Simulation summary

[LDA] ilmenite LiNbO₃: formation energy = -2.91 eV/atom; vs measured: LiNbO3 (hexagonal, R3c): formation enthalpy -1365.2 kJ/mol (298 K)
[PET-MAD-S 1.6 (machine-learned potential)] luzonite AlGa₃As₄: volume = 22.8 Å³/atom
[HSE06@PBE] Bi₂O₃ (Fd3̄m), (111)-plane biaxial strain: +1%: calculated band gap = 3.91 eV; vs measured: unstrained Bi2O3 (α, monoclinic, P21/c): band gap 2.8 eV
[PBEsol] Cu₂GaAlO₄ (P3̄m1): lowest optical phonon at the zone centre (negative if imaginary) = 60.93 cm⁻¹, mean electronic relative permittivity = 5.787
[WC] YInN2 (R-3m): hole mass (harmonic mean over directions) = 0.642 m_e
[non-SCC DFTB+LJ (tight binding)] MoS2, sheet (remark: without LO-TO splitting): highest zone-center phonon frequency = 727 cm-1
[PBEsol] YFe₄Al₈ (I4/mmm): net magnetic moment = 0.40 μB/atom
[PBE] hexagonal InGaO₃ (P6₃/mmc), external pressure of 1.5 GPa: hole mass (harmonic mean over directions) = 1.531 m_e
[PBE] SnGeSeTe (R3m), +2% uniaxial strain along [0001]: lowest optical phonon at the zone centre (negative if imaginary) = 53.86 cm⁻¹
[SevenNet-l3i5 (machine-learned potential)] Ta₇WCN₅ (Amm2): volume = 12.0 Å³/atom
[PBEsol] GaAl₅P₃As₃ (P3m1), +2% biaxial strain in (0001), no Poisson relaxation: lowest optical phonon at the zone centre (negative if imaginary) = 49.01 cm⁻¹
[PBEsol] Al3GaO6 (R3), +2% biaxial strain in the (0001) plane: mean electron effective mass = 0.36 m_e
[PBE+D3(BJ)] SrAl₂B₂O₇ (R32): volume = 14.2 Å³/atom; vs measured: volume 13.84 Å³/atom (diffraction)
[r2SCAN+D3(BJ)] PtS₂ (P6₃/mmc): formation energy = 0.10 eV/atom; vs measured: PtS2 (P-3m1): formation enthalpy -26.64 kcal/mol, or -0.3851 eV/atom (298 K)
[PBE] WRuS₄ (P2₁/c), external pressure of 5 GPa: lattice constant a = 5.765 Å, lattice constant b = 5.703 Å, lattice constant c = 5.717 Å, density = 7.300 g/cm³, mean distance to the nearest neighbour = 2.354 Å, mean distance from the W site to its 6 nearest neighbours = 2.388 Å
[r²SCAN] In₂AlSb₃ (Imm2): density = 5.191 g/cm³, mean distance to the nearest neighbour = 2.729 Å, lattice constant a = 4.542 Å, lattice constant b = 13.62 Å, lattice constant c = 6.430 Å, mean distance from the Al site to its 4 nearest neighbours = 2.690 Å
[PET-OMAD-S+D3(BJ) (machine-learned potential)] Ga₄TeSeS₂ (P3m1): volume = 22.6 Å³/atom
[PBE+D3(BJ)] WSSe (P6̄m2), (0001)-plane biaxial strain: -1%: lattice constant a = 3.180 Å, lattice constant c = 12.50 Å, density = 8.946 g/cm³, mean distance to the nearest neighbour = 2.466 Å, shortest distance from Se to its first shell of neighbours = 2.518 Å, longest distance from Se to its first shell of neighbours = 2.518 Å
[PBE] Mg₆CdFeO₈ (P4/mmm): volume = 10.4 Å³/atom
[PET-OMat-S (machine-learned potential)] PbVNSb (P3m1): formation energy = -0.18 eV/atom
[r2SCAN+rVV10] W₃Al (Immm): volume = 15.5 Å³/atom
[PBE] NbNiSi₄ (F222), external pressure of 2 GPa: longest distance from Si to its first shell of neighbours = 2.721 Å, change in volume = -1.312 %
[PBEsol] AgAlSSe (R3m), +1.5% biaxial strain in the (0001) plane (remark: without LO-TO splitting): highest zone-center phonon frequency = 509 cm-1
[LDA] CoNi₃Si₈ (Cmmm), (001)-plane biaxial strain: -0.5%: density of states within about 0.4 eV of the Fermi level = 0.194 states/eV per atom